DFT results

Task: estimate the r2SCAN result for MoAlO<sub>2</sub> in R-3m, rhombohedral.
Answer: cell volume per atom 11.0 Å3/atom

Q: What does HSE06 give for Nb<sub>3</sub>Ru<sub>6</sub>AlNi<sub>2</sub> in Immm, orthorhombic?
A: The calculated bandgap is 0.00 eV.

Q: What does PET-OMAD-S (machine-learned potential) give for TaW3Si8 in C2/m (remark: without LO-TO splitting)?
A: The highest-frequency Γ mode without LO–TO splitting is 408 cm⁻¹.

Q: What does vdW-DF2 give for CsHTe in P21/m?
A: The harmonic mean of the directional hole effective masses is 0.776 m_0.

Task: estimate the LDA+SOC result for TaMo<sub>3</sub>Se<sub>8</sub> in P-6m2, hexagonal (+1.6% biaxial strain in (0001), no Poisson relaxation).
Answer: density of states within about 0.4 eV of the Fermi energy 0.202 states/eV per atom

Task: estimate the HSEsol result for BaTiP<sub>2</sub> in P4/nmm, tetragonal.
Answer: calculated bandgap 0.00 eV

Task: estimate the CAM-B3LYP result for ZrPt<sub>2</sub>S<sub>6</sub> in C2/m, monoclinic.
Answer: calculated direct gap E<sub>g</sub>,dir 4.781 eV

Q: What does LDA give for Cr<sub>2</sub>TaMoC<sub>4</sub> in Pmm2, orthorhombic (uniaxially strained by -0.75% along [010])?
A: The calculated bandgap is 0.00 eV.

Q: What does HISS give for ZrTa<sub>2</sub>SiC<sub>4</sub> in P3m1, trigonal?
A: The frequency of the lowest Γ-point optical mode (negative values denote imaginary frequencies) is 68.95 cm⁻¹.

Q: What does SevenNet-0+D3(BJ) (machine-learned potential) give for In2Ga3P5 in Cm?
A: The cell volume per atom is 22.1 Å3/atom.

Task: estimate the PBEsol result for Cu<sub>2</sub>CdIn<sub>2</sub>Se<sub>5</sub> in Cm, monoclinic (ε<sub>biax</sub> = -0.8% in the (001) plane).
Answer: cell volume per atom 24.7 Å3/atom

Measurements on MoS2 (P63/mmc) find an electron mass of 0.85 m_e (approximate, electron-doped surface layer, density of order 1e13 cm-2, ARPES).
Task: estimate the r2SCAN+rVV10 result for rhombohedral MoS<sub>2</sub> (+4.5% shear deformation between [1-100] and [0001]) (remark: doubtful).
Answer: electron effective mass m* 0.63 m_0

Q: What does r2SCAN give for Ti<sub>2</sub>ZnGa in P4/mmm, tetragonal (ε<sub>biax</sub> = +3.6% in the (001) plane)?
A: The cell volume per atom is 15.7 Å3/atom.

Q: What does PBEsol give for Ba<sub>3</sub>ZnSe<sub>4</sub> in R-3c, rhombohedral?
A: The C<sub>33</sub> is 68.27 GPa, the C<sub>44</sub> is 16.03 GPa, the Poisson's ratio (Voigt–Reuss–Hill average) is 0.273, the isotropic aggregate V<sub>P</sub> is 3.565 km s⁻¹, the transverse elastic wave velocity in the polycrystal is 1.993 km s⁻¹ and the θ<sub>D</sub>^el is 209.6 K.

Task: estimate the PBEsol result for Rb<sub>2</sub>ZnGeSe<sub>4</sub> in P4<sub>2</sub>/mcm, tetragonal.
Answer: electron effective mass m* 0.44 m_0

Task: estimate the r2SCAN result for La<sub>2</sub>Cu<sub>2</sub>Cd in Immm, orthorhombic.
Answer: density of states within about 0.2 eV of the Fermi energy 0.706 states/eV per atom

Q: What does PET-MAD-S 1.6 (machine-learned potential) give for Sc<sub>2</sub>AuGa<sub>3</sub> in P3m1, trigonal (+3.6% shear deformation between [0001] and [11-20])?
A: The strain-induced change in total energy is 4.688 meV atom⁻¹ and the stress in shear is 2.256 GPa.

Q: What does r2SCAN-L give for TiAlN<sub>2</sub> in Pmmn, orthorhombic?
A: The calculated bandgap is 0.00 eV.

Q: What does HSE06 give for Cs<sub>2</sub>ReF<sub>6</sub> in P-3m1, trigonal (ε<sub>biax</sub> = -0.75% in the (0001) plane)?
A: The calculated bandgap is 4.23 eV.

Q: What does BEEF-vdW give for Ni<sub>5</sub>CuAl<sub>4</sub> in P4/mmm, tetragonal?
A: The formation enthalpy is -0.54 eV/atom.

Q: What does LAK give for TiHfN<sub>2</sub> in R-3m, rhombohedral?
A: The density of states within about 0.2 eV of the Fermi energy is 0.390 states/eV per atom and the average v<sub>F</sub> is 6.434 10⁵ m/s.

Q: What does MACE-MPA-0 (machine-learned potential) give for LaGeTeO<sub>6</sub> in P312, trigonal?
A: The cell volume per atom is 14.1 Å3/atom.

Q: What does MN15 give for BaLaS<sub>2</sub>F in P4/nmm, tetragonal?
A: The calculated direct gap E<sub>g</sub>,dir is 2.678 eV.

Task: estimate the HSE06 result for PdNi<sub>2</sub>InSb in P3m1, trigonal.
Answer: calculated bandgap 0.00 eV

Q: What does PET-OMat-S (machine-learned potential) give for WMoIrCu in Pmm2, orthorhombic?
A: The cell volume per atom is 14.6 Å3/atom.

Q: What does LDA give for Mn2Zr2CGe2 in I4/mmm?
A: The density of states within about 0.2 eV of the Fermi energy is 0.683 states/eV per atom, the spin polarisation in the vicinity of the Fermi level is -13.38 %, the largest local spin magnetic moment μ<sub>spin</sub> is 0.720 μB, the MCA energy (positive for easy-axis anisotropy) is 0.012 meV atom⁻¹, the MCA energy density (+ easy axis, − easy plane) is 0.141 MJ/m³ and the local orbital moment on the most magnetic species is 0.007 μB.

Q: What does r2SCAN give for SrRuAl<sub>2</sub> in Cmcm, orthorhombic (keeping the SrNiAl<sub>2</sub> lattice)?
A: The calculated bandgap is 0.00 eV.

Q: What does r2SCAN give for ScInN<sub>2</sub> in R-3m, rhombohedral?
A: The electron effective mass m* is 0.73 m_0.

Q: What does HSE03 give for La2Rh4FeSb3 in P-4m2?
A: The calculated bandgap is 0.00 eV.

Task: estimate the r2SCAN result for Cu2FeAlO4 in P-3m1.
Answer: net magnetization 0.62 μB per atom

Q: What does PBEsol give for InCuO in Cmme, orthorhombic (pressurized to 5 GPa)?
A: The calculated bandgap is 0.00 eV.

In the lab, PdSe2 (layered pentagonal, Pbca) shows a band gap of 0.5 eV (optical transmission and reflection).
Task: estimate the HSEsol result for 1T-PdSe2 in P-3m1.
Answer: calculated bandgap 0.00 eV